Calculated properties

We ran PET-OMAD-S (machine-learned potential) on ordered GeS<sub>0.2</sub>Se<sub>1.8</sub> (P3m1) (remark: doubtful: it includes the strain energy of another functional's geometry) and found that its ΔH<sub>f</sub> is -0.17 eV per atom.

We ran vdW-DF-cx on RhCo<sub>2</sub> (P-3m1) and found that its ΔH<sub>f</sub> is 0.09 eV per atom.

We ran optB88-vdW on GaAlBAs<sub>3</sub> (P6<sub>3</sub>mc) (remark: doubtful: it includes the strain energy of another functional's geometry) and found that its ΔH<sub>f</sub> is 0.14 eV per atom.

We ran PBE+D3(BJ) on rock-salt NaBr and found that its ΔH<sub>f</sub> is -1.79 eV per atom. In the lab, NaBr (Fm-3m) shows a formation enthalpy of -361 kJ/mol (compiled standard enthalpy).

We ran revPBE on AuAgCu2 (P4/mmm) (remark: doubtful: it includes the strain energy of another functional's geometry) and found that its ΔH<sub>f</sub> is 0.05 eV per atom.

When Mo<sub>2</sub>NbCN<sub>2</sub> (Pm) is calculated with MACE-MPA-0 (machine-learned potential), the ΔH<sub>f</sub> is -0.35 eV per atom.

When HfPt5 (F-43m) is calculated with GGA-PBE, the ΔH<sub>f</sub> is -0.52 eV per atom.

When Y<sub>2</sub>InN<sub>3</sub> (P-3m1) is calculated with LDA, the ΔH<sub>f</sub> is -1.40 eV per atom.

We ran GGA-PBE on PdSi (F-43m) and found that its ΔH<sub>f</sub> is -0.03 eV per atom. As measured, PdSi (Pnma) has a formation enthalpy of -54 kJ/mol.

We ran SevenNet-l3i5 (machine-learned potential) on MgCdZn<sub>2</sub>Te<sub>4</sub> (P3m1) and found that its ΔH<sub>f</sub> is -0.56 eV per atom.

We ran MACE-MPA-0 (machine-learned potential) on InB5N4P2 (Cm) (remark: doubtful: it includes the strain energy of another functional's geometry) and found that its ΔH<sub>f</sub> is -0.25 eV per atom.

When Sn<sub>7</sub>C<sub>3</sub>Ge<sub>4</sub> (R3m) is calculated with revTPSS (remark: doubtful: it includes the strain energy of another functional's geometry), the ΔH<sub>f</sub> is 0.53 eV per atom.

We ran MACE-MPA-0 (machine-learned potential) on GaB<sub>3</sub>SbAs<sub>3</sub> (Ima2) and found that its ΔH<sub>f</sub> is 0.20 eV per atom.

We ran MS2 on ordered Na<sub>0.75</sub>Li<sub>0.25</sub>Cl (P-43m) and found that its ΔH<sub>f</sub> is -1.88 eV per atom.

When In<sub>7</sub>P<sub>3</sub>Sb<sub>4</sub> (Imm2) is calculated with PBEsol+D3(BJ), the ΔH<sub>f</sub> is -0.02 eV per atom.

When AlB2-type TiB<sub>2</sub> is calculated with r²SCAN, the ΔH<sub>f</sub> is -1.11 eV per atom. Experiment gives it a formation enthalpy of -324.1 kJ/mol (hexagonal).

We ran GGA-PBEsol on ordered ZnS<sub>0.75</sub>Te<sub>0.25</sub> (P3m1) and found that its ΔH<sub>f</sub> is -0.65 eV per atom.

When HfTiVN<sub>3</sub> (P-3m1) (ordering with P-3m1 symmetry, 33% of pairs unlike) is calculated with GGA-PBE (remark: doubtful: it includes the strain energy of another functional's geometry), the ΔH<sub>f</sub> is -1.56 eV per atom.

When Ru<sub>2</sub>Cu (P4/mmm) is calculated with PET-OMat-S (machine-learned potential), the ΔH<sub>f</sub> is 1.06 eV per atom.

We ran WC on Zn<sub>2</sub>InAlO<sub>5</sub> (P6<sub>3</sub>/mmc) and found that its ΔH<sub>f</sub> is -2.01 eV per atom.

We ran GGA-PBEsol on IrNi<sub>3</sub>Si<sub>4</sub> (Pm) and found that its ΔH<sub>f</sub> is -0.63 eV per atom.

When 6H-ZnS (P63mc starting geometry (form 2)) is calculated with GGA-PBE, the ΔH<sub>f</sub> is -0.82 eV per atom. Experiment gives ZnS (phase not stated) a formation enthalpy of -205.98 kJ/mol, or -1.0674 eV/atom (298.15 K).

We ran rSCAN on ZnCuSi2 (Pmn21) (remark: doubtful: it includes the strain energy of another functional's geometry) and found that its ΔH<sub>f</sub> is 0.29 eV per atom.

We ran LDA on PtPd<sub>5</sub>Si<sub>3</sub> (Amm2) (remark: doubtful: it includes the strain energy of another functional's geometry) and found that its ΔH<sub>f</sub> is -0.76 eV per atom.

When Cr<sub>2</sub>CN (P4/mmm) is calculated with r²SCAN (remark: not the ground state; doubtful), the ΔH<sub>f</sub> is -0.32 eV per atom.

We ran r²SCAN on ZrTiO4 (P4/mmm) and found that its ΔH<sub>f</sub> is -3.32 eV per atom. Experiment gives ZrTiO4 (Pbcn) a formation enthalpy of -2024.1 kJ/mol (298 K).

We ran LDA on Cu<sub>2</sub>Sb<sub>2</sub>Se<sub>5</sub> (P-3m1) (remark: doubtful: it includes the strain energy of another functional's geometry) and found that its ΔH<sub>f</sub> is -0.14 eV per atom.

When Co<sub>7</sub>Pd<sub>3</sub> (P3m1) is calculated with GGA-PBE, the ΔH<sub>f</sub> is 0.08 eV per atom.

We ran GGA-PBEsol on Ba<sub>2</sub>ZrTiO<sub>6</sub> (P4/mmm) and found that its ΔH<sub>f</sub> is -3.33 eV per atom.

When Ag2SnBr4Cl2 (I4/mmm) is calculated with MACE-MPA-0 (machine-learned potential) (remark: doubtful: it relaxed to a cell whose proportions differ from the given one's by over 8%), the ΔH<sub>f</sub> is -0.51 eV per atom.

When Bi<sub>2</sub>In<sub>4</sub>SeTe<sub>8</sub> (Cm) is calculated with LDA (remark: doubtful: it includes the strain energy of another functional's geometry), the ΔH<sub>f</sub> is -0.22 eV per atom.

When Hf2W (Cmmm) is calculated with GGA-PBE (remark: doubtful: it includes the strain energy of another functional's geometry), the ΔH<sub>f</sub> is 0.20 eV per atom.